Task: estimate the PBEsol result for Pb2ZnN2 in I4/mmm (at 10 GPa).
Answer: volume 15.7 Å³/atom

Q: What does PET-OMat-S (machine-learned potential) give for YSc2Ga3N6 in C2, No. 5 (remark: without LO-TO splitting)?
A: The highest zone-center phonon frequency is 635 cm-1.

Task: estimate the PBE result for SiGa in I-4m2, No. 119.
Answer: density of states within about 0.2 eV of the Fermi level 0.446 states/eV per atom and mean Fermi velocity 11.29 10⁵ m/s

Task: estimate the r2SCAN+D3(BJ) result for orthorhombic tungsten ditelluride (-1% [010] uniaxial strain).
Answer: lattice constant a 3.511 Å, lattice constant b 6.210 Å, lattice constant c 14.28 Å, density 9.365 g/cm³, mean distance to the nearest neighbour 2.742 Å and shortest distance from W to its first shell of neighbours 2.708 Å
In the lab, WTe2 (orthorhombic Td, Pmn21) shows a = 3.496, b = 6.282, c = 14.073 Å (earlier experimental lattice parameter, on the paper's own axes). In the lab, unstrained WTe2 (Pmn21) shows a density of 9.4 g/cm³.

Task: estimate the r²SCAN result for LiNb2O5 in Cmmm (+2.25% uniaxial strain along [010]).
Answer: density of states within about 0.2 eV of the Fermi level 0.228 states/eV per atom, energy relative to the unstrained cell 4.915 meV/atom and uniaxial stress, positive in tension 5.442 GPa

Q: What does r²SCAN give for TaW2Mo3C6 in P3m1, No. 156 (biaxially strained by +0.75% in the (0001) plane)?
A: The strain normal to the (0001) plane is -0.269 %.

Task: estimate the AM05 result for ScAlN2 in R-3m, No. 166.
Answer: shear modulus (Hill average) 166.2 GPa, Young's modulus (Hill average) 400.9 GPa, elastic constant C11 471.0 GPa, elastic constant C12 116.7 GPa and elastic constant C13 91.82 GPa

Task: estimate the MACE-MPA-0+D3(BJ) (machine-learned potential) result for Y3Sc4N7 in R-3m, No. 166 (R-3m chemical order, 29% hetero-pairs).
Answer: formation energy -1.97 eV/atom

Q: What does PBE0 give for K2BaSi4 in Ima2, No. 46?
A: The computed band gap is 2.29 eV.

Task: estimate the r²SCAN result for cobalt (Co) in Fm-3m, No. 225.
Answer: net magnetic moment 1.85 μB/atom
In experiments on it, the saturation moment per atom is 1.7 μB (close-packed cubic).

Task: estimate the MACE-MPA-0 (machine-learned potential) result for AgZn2InSe4 in Cm, No. 8.
Answer: bulk modulus 48 GPa

Q: What does PBE give for Rb5F4I in P4/mmm (at 1.5 GPa)?
A: The volume is 28.7 Å³/atom.

Q: What does PBEsol give for 2H-BaCoO3 in P63/mmc (+1% biaxial strain in the (0001) plane)?
A: The lattice constant a is 5.671 Å, the lattice constant c is 4.708 Å, the density is 6.186 g/cm³, the mean distance to the nearest neighbour is 2.068 Å, the shortest distance from Ba to its first shell of neighbours is 2.841 Å and the longest distance from Ba to its first shell of neighbours is 2.973 Å.
Measurements on unstrained BaCoO3 (BaNiO3 type, P63/mmc) find a = 5.645, c = 4.752 Å (X-ray diffraction) and a density of 6.1 g/cm³.

Q: What does PBEsol give for cubic strontium stannate in Pm-3m, No. 221?
A: The volume is 13.4 Å³/atom.
As measured, SrSnO3 (Pnma) has a volume of 13.13 Å³/atom (diffraction).

Q: What does PBEsol give for aluminum sulfide (Al2S3) in R-3c, No. 167?
A: The density is 2.921 g/cm³, the mean distance to the nearest neighbour is 2.371 Å, the lattice constant a is 6.023 Å, the lattice constant c is 16.30 Å and the mean distance from the Al site to its 6 nearest neighbours is 2.408 Å.
In experiments on it, the density is 2.36 g/cm³ (γ).

Task: estimate the PBEsol result for Ce3In in Pm-3m.
Answer: lattice constant a 4.695 Å, density 8.586 g/cm³ and mean distance to the nearest neighbour 3.320 Å

Q: What does SCAN give for PtMoSe3Te in P3m1, No. 156?
A: The density of states within about 0.2 eV of the Fermi level is 0.405 states/eV per atom.

Task: estimate the SevenNet-0 (machine-learned potential) result for Mg3Zn5O8 in P3m1, No. 156 (+3% [1-100] uniaxial strain).
Answer: volume 12.4 Å³/atom

Task: estimate the PET-OMat-S (machine-learned potential) result for Mg2Co3Ni3C2 in P-4m2, No. 115.
Answer: volume 10.9 Å³/atom

Task: estimate the PBE result for Ag6InSn in P4/mmm, No. 123 (biaxially strained by +3% in the (001) plane) (remark: doubtful).
Answer: energy relative to the unstrained cell 3.267 meV/atom

Task: estimate the LDA result for KRbCd2O3 in R-3m, No. 166.
Answer: volume 24.9 Å³/atom

Task: estimate the PBEsol result for BaSrHfZrO6 in Pmmm (-0.5% uniaxial strain along [001]).
Answer: longest distance from O to its first shell of neighbours 2.075 Å and mean transverse strain 0.135 %

Task: estimate the PBE+D3(BJ) result for NbMoS4 in R3m, No. 160.
Answer: volume 17.7 Å³/atom

Q: What does rev-vdW-DF2 give for HgSn2ZnO4 in P4mm, No. 99?
A: The density of states within about 0.2 eV of the Fermi level is 0.077 states/eV per atom.

Task: estimate the PBEsol result for C14 NbFe2 (remark: doubtful).
Answer: net magnetic moment 0.14 μB/atom

Task: estimate the WC result for MoRuN2 in P6_3/mmc, No. 194.
Answer: density of states within about 0.2 eV of the Fermi level 0.705 states/eV per atom

Task: estimate the PBE result for EuTa2O6 in P4/mmm.
Answer: net magnetic moment 0.76 μB/atom

Task: estimate the LDA result for SnGeSi2O8 in C2 (-1.2% biaxial strain in the (100) plane).
Answer: hole mass (harmonic mean over directions) 2.457 m_e, energy relative to the unstrained cell 0.388 meV/atom and mean in-plane stress, positive in tension -0.405 GPa

Q: What does PET-OMAD-S (machine-learned potential) give for Pb3Sn3STe5 in Pmmm, No. 47?
A: The lowest optical phonon at the zone centre (negative if imaginary) is -67.69 cm⁻¹.

Task: estimate the PET-OMat-S (machine-learned potential) result for anti-NiAs-type niobium nitride.
Answer: energy relative to the rocksalt structure -171.0 meV/atom

Q: What does HSE06 give for zinc-blende ZnS in F-43m (+0.8% uniaxial strain along [111])?
A: The computed band gap is 3.12 eV.
Experiment gives unstrained ZnS (sphalerite, F-43m) a band gap of 3.6 eV (at Γ).

Task: estimate the PET-MAD-S 1.6 (machine-learned potential) result for Sn2GeSi2 in R3m, No. 160 (remark: without LO-TO splitting).
Answer: highest zone-center phonon frequency 379 cm-1